Computed values

## fluorite ZrO2, at 8 GPa
HSE results
theoretical direct band gap: 5.640 eV
observed: ZrO2 (monoclinic, P21/c) at ambient pressure: smallest direct gap = 5.3 eV (electron energy loss spectroscopy)

## MoWTe4 (space group No. 187), sheared by +2.4% between the [1-100] and [0001] axes
rev-vdW-DF2 results
remark: doubtful
electron band mass: 0.47 m0

## As2Te3 (space group No. 12), -0.8% uniaxial strain parallel to [100]
PBE+D3(BJ) results
cell length a: 13.96 Å
unit-cell parameter b: 4.037 Å
length of lattice vector c: 9.746 Å
density: 6.479 g/cm³
mean nearest-neighbour distance: 2.746 Å
shortest Te–neighbor distance in the first coordination shell: 2.687 Å
observed: As2Te3 (C2/m): a = 14.4 Å (300 K, on the paper's own axes); unstrained As2Te3 (monoclinic, C2/m): density = 6.25 g/cm³

## Hg4As2S (space group No. 123)
PET-OMat-S (machine-learned potential) results
C11: 71.43 GPa
C12: 27.56 GPa
C13: 27.25 GPa
C33: 100.8 GPa
C44: 7.66 GPa

## NiPtGe2 (space group No. 31)
WC results
cell volume per atom: 15.0 A^3/atom

## NbTaP2 (space group No. 174)
GGA-PBEsol results
wavenumber of the lowest-lying optical phonon at the Brillouin zone centre (negative if imaginary): 30.13 cm⁻¹

## In3Mg (space group No. 221)
GGA-PBEsol results
cell volume per atom: 23.8 A^3/atom

## Hg4SSe3 (space group No. 8), in the Cd4SSe3 lattice
GGA-PBE results
mean nearest-neighbour distance: 2.631 Å
avg. NN distance at the Hg site (4 neighbors): 2.658 Å

## Sc2BeP2S (space group No. 187), at 3 GPa
PET-MAD-S 1.6+D3(BJ) (machine-learned potential) results
cell volume per atom: 20.1 A^3/atom

## W2MoSi6 (space group C222), +1% biaxial strain in the (001) plane
GGA-PBE results
ΔE vs. the undeformed cell: 3.205 meV/atom
average in-plane stress (tensile positive): 3.806 GPa

## Mo2S3Se (space group No. 156), +1% uniaxial strain parallel to [1-100]
PBE+D3(BJ) results
mean transverse strain ε_trans: -0.179 %

## Bi2Te2Se, sheet
MS2 results
remark: doubtful
ionisation energy: 6.04 eV

## PdS2 (space group P-3m1), at 3 GPa
r²SCAN results
D(E) averaged from about 0.2 eV below to about 0.2 eV above EF: 0.296 states/eV per atom

## A15 AuTa3, -0.75% (001) biaxial strain
EAM (force field) results
cell volume per atom: 18.8 A^3/atom
observed: unstrained AuTa3 (Pm-3n): volume = 17.78 Å³/atom (diffraction)

## CoFe3Cs4F12 (space group No. 166)
PBE+U results
total magnetic moment per atom: 0.45 μB/atom

## In3Mn2FeO9 (space group Cmc21)
r²SCAN results
maximum spin magnetic moment on a single atom: 3.970 μB

## MoTe2, atomically thin sheet, +2.4% equibiaxial in-plane strain
Stillinger-Weber (force field) results
ΔE vs. the undeformed cell: 13.38 meV/atom
mean normal membrane stress (tension positive): 2.304 N/m

## TaHfSe4, atomically thin sheet
GGA-PBE results
D(E) averaged from about 0.2 eV below to about 0.2 eV above EF: 0.357 states/eV per atom

## Se (space group P3121)
PBE+D4+SOC results
cell volume per atom: 24.4 A^3/atom
observed: volume = 26.10 Å³/atom (diffraction)

## Nb5TaCN5 (space group No. 156)
PET-OMAD-S (machine-learned potential) results
polycrystalline shear modulus in the Voigt-Reuss-Hill approximation: 132.1 GPa
polycrystalline Young's modulus (Hill): 343.5 GPa
C11: 432.7 GPa
C12: 176.3 GPa
C13: 233.1 GPa
C33: 428.3 GPa

## Ga2PAs (space group No. 156)
GGA-PBEsol results
remark: doubtful
⟨ε∞⟩: 12.65
directionally averaged long-wavelength refractive index: 3.557

## SnHfPb2O6 (space group No. 25)
GGA-PBEsol results
density: 9.628 g/cm³
mean nearest-neighbour distance: 2.128 Å
cell length a: 4.099 Å
unit-cell parameter b: 8.152 Å
length of lattice vector c: 4.168 Å
avg. NN distance at the Sn site (5 neighbors): 2.043 Å

## Pb2SnTiO6 (space group R3m), +1.6% uniaxial strain along [0001]
GGA-PBE results
cell volume per atom: 13.6 A^3/atom

## SnAuLi2 (space group No. 216)
PET-MAD-S 1.6 (machine-learned potential) results
wavenumber of the lowest-lying optical phonon at the Brillouin zone centre (negative if imaginary): 112.0 cm⁻¹

## B3 ZnO, -1.5% (111) biaxial strain
DFT-LDA results
hole effective mass mh* harmonically averaged over directions: 0.382 m0
ΔE vs. the undeformed cell: 4.024 meV/atom
average in-plane stress (tensile positive): -3.724 GPa
observed: unstrained ZnO (P63mc): hole mass = 0.59 m_e (overall value)

## SnCuAg2 (space group No. 225)
MACE-MPA-0 (machine-learned potential) results
cell volume per atom: 17.9 A^3/atom

## Ni2Pd3PtFe2 (space group No. 38)
PET-OMat-S (machine-learned potential) results
cell volume per atom: 13.6 A^3/atom

## Li5Cl4Br (space group No. 139)
PW91 results
hole effective mass mh* harmonically averaged over directions: 1.020 m0

## WPBr (space group No. 187)
r²SCAN results
remark: doubtful: it includes the strain energy of another functional's geometry
ΔEf: 0.21 eV per atom

## Ti2SrSnO6 (space group No. 123)
r²SCAN results
hole effective mass mh* harmonically averaged over directions: 0.461 m0

## Cs (space group Im-3m), -0.8% uniaxial strain along [001]
vdW-DF2 results
cell volume per atom: 85.2 A^3/atom
observed: unstrained Cs (Im-3m): volume = 111.66 Å³/atom (78 K, diffraction)

## rutile TiO2 (space group P42/mnm)
HSEsol results
theoretical direct band gap: 3.224 eV
observed: smallest direct gap = 3.2 eV (rutile)